Computed values

Co2B in I4/mcm, No. 140 by DFT-r2SCAN -> density of states within about 0.4 eV of the Fermi level 0.646 states/eV per atom, spin polarisation near the Fermi level -60.14 %, largest spin moment on one atom 1.451 μB [experiment: ordered moment 0.8 μB (tetragonal CuAl2-type, for Co)]
W3Nb4C3N4 in P3m1, No. 156, arsenic substitutional on nitrogen (As_N) (site 4 of 4), As doping level: 25% by DFT-PBEsol -> density of states within about 0.4 eV of the Fermi level 0.281 states/eV per atom